Calculated properties

Crystal & Symmetry & System & Functional & Average volume per atom [Å^3/atom] & measured \\
\hline
wurtzite ZnO & - & +3.6% biaxial strain in the (0001) plane & DFT (PBEsol) & 12 & unstrained ZnO (P63mc): volume = 11.90 Å³/atom (298 K, diffraction) \\
SrCaTe2 & P4/mmm & - & DFT-LDA & 33 & - \\
LaZn & #221 & - & revPBE & 28 & volume = 26.37 Å³/atom (diffraction) \\
SrBi$_2$O$_6$ & #162 & - & DFT (PBEsol) & 16 & volume = 15.77 Å³/atom (diffraction) \\
Ga$_2$AlP$_2$N & #119 & - & DFT-LDA & 17 & - \\
AlZrCSi & P4/mmm & - & MACE-MPA-0 (machine-learned potential) & 16 & - \\
B11 TiAg & P4/nmm & +1.5% biaxial strain in the (001) plane & r2SCAN meta-GGA & 17 & unstrained TiAg (P4/mmm): volume = 17.17 Å³/atom (diffraction) \\
Al2PAs & P-4m2 & - & DFT (PBE) & 22 & - \\
ordered InAs$_{0.75}$Sb$_{0.25}$ & #156 & - & DFT (PBEsol) & 30 & - \\
TiCuAl & #216 & - & DFT-LDA & 15 & - \\
In & I4/mmm & at 0.5 GPa & WC & 26 & In (I4/mmm) at ambient pressure: volume = 25.49 Å³/atom (diffraction) \\
RbO$_3$F & #160 & - & WC & 19 & - \\
sphalerite (ZnS) & - & +2% biaxial strain in the (001) plane & DFT (PBEsol) & 19 & unstrained ZnS (F-43m): volume = 19.84 Å³/atom (diffraction) \\
MgCNi$_3$ & #221 & - & DFT-LDA & 10 & - \\
AlN & #216 & - & PET-OMAD-S (machine-learned potential) & 10 & AlN (P63mc): volume = 10.43 Å³/atom (diffraction) \\
zinc-blende InP & F-43m & - & SCAN & 25 & volume = 25.41 Å³/atom (diffraction) \\
NbMoCN & #156 & - & r2SCAN meta-GGA & 11 & - \\
BN & #216 & +3% biaxial strain in the (001) plane & GFN1-xTB (tight binding) & 6 & unstrained BN (F-43m): volume = 5.91 Å³/atom (diffraction) \\
TiNb2C3 & P-3m1 & - & DFT (PBE) & 11 & - \\
Al3PN2 & I-4m2 & - & DFT (PBE) & 13 & - \\
hcp La & - & - & DFT (PBEsol) & 34 & La (Fm-3m): volume = 37.30 Å³/atom (diffraction) \\
beta-CoAl & - & +2.25% uniaxial strain along [110] & EAM (force field) & 11 & - \\
Ga$_2$AlPAs$_2$ & #119 & - & PET-OMat-S (machine-learned potential) & 23 & - \\
3C-GaP & - & - & GFN1-xTB (tight binding) & 23 & volume = 20.24 Å³/atom (diffraction) \\
ZrMoGe$_2$ & #166 & - & r2SCAN meta-GGA & 18 & - \\
2H-SiC & P63mc & +1.6% biaxial strain in the (0001) plane & DFT (PBEsol) & 11 & unstrained SiC (P63mc): volume = 10.34 Å³/atom (diffraction) \\
B2 W$_{0.5}$Mo$_{0.5}$ & - & - & DFT (PBEsol) & 16 & - \\
Li & #229 & - & DFT (PBE) & 20 & volume = 21.61 Å³/atom (293 K, diffraction) \\
SrGaSiH & P3m1 & - & PBE+D3(BJ) & 18 & volume = 19.00 Å³/atom (diffraction) \\
CdBeSSe & P3m1 & - & MACE-MPA-0+D3(BJ) (machine-learned potential) & 21 & - \\
IrAgNiAl$_3$ & #99 & - & DFT (PBE) & 14 & - \\
α-GeTe & - & +1.2% biaxial strain in the (0001) plane & PET-OMAD-S (machine-learned potential) & 26 & unstrained GeTe (Fm-3m): volume = 27.16 Å³/atom (diffraction) \\